| compound | symmetry | case | functional | result | experiment |
|---|---|---|---|---|---|
| Ruddlesden-Popper Ba<sub>2</sub>ZrO<sub>4</sub> | I4/mmm | external pressure of 9 GPa | rigid-ion Morse (force field) | volume 16 Å³ per atom | Ba2ZrO4 (I4/mmm) at ambient pressure: volume 17.16 Å³/atom (diffraction) |
| Sc<sub>2</sub>SbSe | P4/mmm | - | HSE06 | density of states within about 0.2 eV of the Fermi level 0.314 states/eV per atom; mean Fermi velocity 7.721 10⁵ m/s | - |